Calculated properties

[r2SCAN+U] CsTiO2 (space group I-4): volume = 19.5 Å³/atom
[r2SCAN] Co2TiSc3 (space group No. 227): volume = 17.1 Å³/atom
[r2SCAN] AgSO3F (silver fluorosulfonate) (space group No. 4): volume = 14.1 Å³/atom
[r2SCAN+rVV10] Cs2LiInCl6 (space group R-3m): volume = 27.3 Å³/atom [experimental value: volume = 28.02 Å³/atom (diffraction)]
[r2SCAN+rVV10] Mn2NaSbTe (space group No. 1): volume = 26.9 Å³/atom
[r2SCAN+U] KCrV2O7 (space group P2/c): volume = 12.0 Å³/atom
[r2SCAN+rVV10] TiHf2I6 (space group No. 166): volume = 30.4 Å³/atom
[r2SCAN] TlCuBF6 (space group No. 11): volume = 14.6 Å³/atom
[r2SCAN] Mo2CuRb2Br9 (space group No. 160): volume = 32.7 Å³/atom
[r2SCAN] Al3BC3 (space group No. 194): volume = 11.3 Å³/atom
[r2SCAN+rVV10] RaP2F12 (space group No. 164): volume = 13.8 Å³/atom
[r2SCAN] Bi2ZnCdBa (space group No. 62), NSP calculation: volume = 31.8 Å³/atom